r2SCAN meta-GGA predicts that a Hf atom occupying a Ta lattice site (Hf(Ta)) in TiNb2TaC4 (space group P2/m) (1 out of 4) has a cell length a of 5.446 Å, a lattice constant b of 3.149 Å, a c of 5.458 Å, a mean dopant–neighbour distance over the 6 closest atoms of 2.249 Å and a volumetric strain based on volume per atom of 0.735 %. r2SCAN meta-GGA gives ε-hafnium dihydride (space group I4/mmm) a cell length a of 3.456 Å and a c of 4.301 Å. In the lab, it shows a = 3.478, c = 4.361 Å (diffraction). DFT (PBE) predicts that a Cd atom occupying a Ga lattice site (Cd(Ga)) (site 1 of 2) in defect chalcopyrite zinc thiogallate (space group I-4) (1 out of 10) has a cell length a of 5.347 Å, a c of 10.66 Å, a mean dopant–neighbour distance over the 4 closest atoms of 2.522 Å and a volumetric strain based on volume per atom of 0.425 %. DFT (PBE) gives Sn at a substitutional site (Sn(Cd)) in hcp cadmium (doped at 1 in 36, biaxially strained by +2% in the (0001) plane) a cell length a of 3.096 Å, a c of 5.304 Å, a mean dopant–neighbour distance over the 12 closest atoms of 3.189 Å and a volumetric strain based on volume per atom of 1.536 %.